Mn4Co8SnPb3 [Pm-3m]; SCAN+rVV10; net magnetic moment μ: 1.37 μB per atom
tetragonal InZrN$_{2}$ [#123]; PET-OMat-S (machine-learned potential); wavenumber of the lowest-lying optical phonon at the Brillouin zone centre (negative if imaginary): 116.4 1/cm
monoclinic Y$_{4}$In$_{2}$O [#11], (001) in-plane biaxial strain of -2%; r²SCAN; mean density of states in a window of roughly ±0.4 eV centred on E$_{F}$: 0.553 states/eV per atom; strain-induced change in total energy: 6.411 meV atom⁻¹; mean in-plane stress (negative in compression): -1.913 GPa
rhombohedral Sr$_{8}$TiRuO$_{12}$ [#148]; HSE06; theoretical band gap E$_{g}$: 2.08 eV
orthorhombic CoB (cobalt monoboride) [#62]; r²SCAN (remark: doubtful: two programs disagree under PBEsol); imaginary part of the refractive index at 589 nm: 3.853; imaginary part of the refractive index at 193 nm: 1.809
cubic TaZn$_{7}$ [#225], uniaxial [111] strain of -1.5%; HSEsol; mean density of states in a window of roughly ±0.2 eV centred on E$_{F}$: 0.178 states/eV per atom
rhombohedral HgZn$_{4}$As$_{3}$ [#166]; PET-OMAD-S (machine-learned potential); wavenumber of the lowest-lying optical phonon at the Brillouin zone centre (negative if imaginary): 22.75 1/cm
AlGeTaO6 [P42nm], uniaxial [001] strain of +3%, laterally clamped; PET-OMat-S+D3(BJ) (machine-learned potential); strain-induced change in total energy: 12.81 meV atom⁻¹; axial stress under uniaxial loading (tensile positive): 13.01 GPa
C1b NiMnSb, (001) in-plane biaxial strain of +0.75%; r²SCAN; net magnetic moment μ: 1.34 μB per atom [expt.: unstrained NiMnSb (C1b, F-43m): saturation moment per atom 1.28 μB]
rhombohedral Zr$_{2}$Ti$_{2}$Ru$_{3}$N$_{7}$ [#160], biaxially strained by -1.5% in the (0001) plane, cell otherwise fixed; r²SCAN; mean density of states in a window of roughly ±0.4 eV centred on E$_{F}$: 0.317 states/eV per atom; mean in-plane stress (negative in compression): -11.42 GPa
trigonal AgIrS$_{2}$ [#164]; MACE-MPA-0+D3(BJ) (machine-learned potential); mean atomic volume: 17.3 Å3/atom
orthorhombic WMo$_{11}$ [#71]; r²SCAN; mean atomic volume: 15.7 Å3/atom
UNi2Al3 [P6/mmm]; PBEsol (remark: not the ground state); cell parameter a: 5.126 angstrom; unit cell dimension c: 3.992 angstrom; ρ: 7.978 g cm⁻³; nearest-neighbor distance averaged over all atoms: 2.564 angstrom [expt.: a = 5.207, c = 4.017 Å]
monoclinic Ba$_{4}$SbBr$_{5}$ [#12]; GLLB-SC; directionally averaged hole effective mass (harmonic mean): 1.700 m0
alpha-zinc phosphide [#137], (001) in-plane biaxial strain of -3%; HSE06; cell parameter a: 7.846 angstrom; unit cell dimension c: 11.73 angstrom; ρ: 4.748 g cm⁻³; nearest-neighbor distance averaged over all atoms: 2.345 angstrom; shortest P–neighbor distance in the first coordination shell: 2.312 angstrom; longest P–neighbour distance in the first coordination sphere: 2.563 angstrom [expt.: unstrained Zn3P2 (tetragonal D5_9 type, P42/nmc): density 4.55 g/cm³; unstrained Zn3P2 (tetragonal, P42/nmc): a = 8.1, c = 11.45 Å]
monoclinic LaTlInSbSe$_{4}$ [#10]; SCAN; theoretical direct band gap: 0.910 eV
rhombohedral ordered Ga$_{0.6}$Al$_{0.4}$P$_{0.2}$Sb$_{0.8}$ [#160], uniaxial [11$\bar{2}$0] strain of -3.6%; HSE06; theoretical band gap E$_{g}$: 0.00 eV
monoclinic ordered NaBa$_{0.5}$Sr$_{0.5}$BO$_{3}$ [#12], C2/m atomic arrangement with 60% mixed pairs; r²SCAN; theoretical band gap E$_{g}$: 4.46 eV
orthorhombic Cu$_{2}$Se (copper(I) selenide) [#63]; SevenNet-l3i5 (machine-learned potential); K$_{0}$: 41 GPa
tetragonal LaAg$_{2}$O$_{4}$ [#88], (001) in-plane biaxial strain of -1.5%; HSE06; theoretical band gap E$_{g}$: 0.00 eV
tetragonal Zr$_{5}$Al$_{3}$ [#140], uniaxial [001] strain of -2.25%; r²SCAN; strain-induced change in total energy: 5.309 meV atom⁻¹; axial stress under uniaxial loading (tensile positive): -3.572 GPa
orthorhombic Ta$_{4}$Au [#69]; optB88-vdW; mean density of states in a window of roughly ±0.2 eV centred on E$_{F}$: 0.964 states/eV per atom
rhombohedral Mg$_{2}$ScBiO$_{6}$ [#146]; PBEsol (remark: doubtful); directionally averaged hole effective mass (harmonic mean): 2.171 m0
trigonal BaFeS$_{2}$O$_{8}$ [#164], +1.5% uniaxial deformation along [0001], cell otherwise fixed; PBEsol; maximum site-projected spin moment: 3.500 μB; strain-induced change in total energy: 0.792 meV atom⁻¹; axial stress under uniaxial loading (tensile positive): 1.176 GPa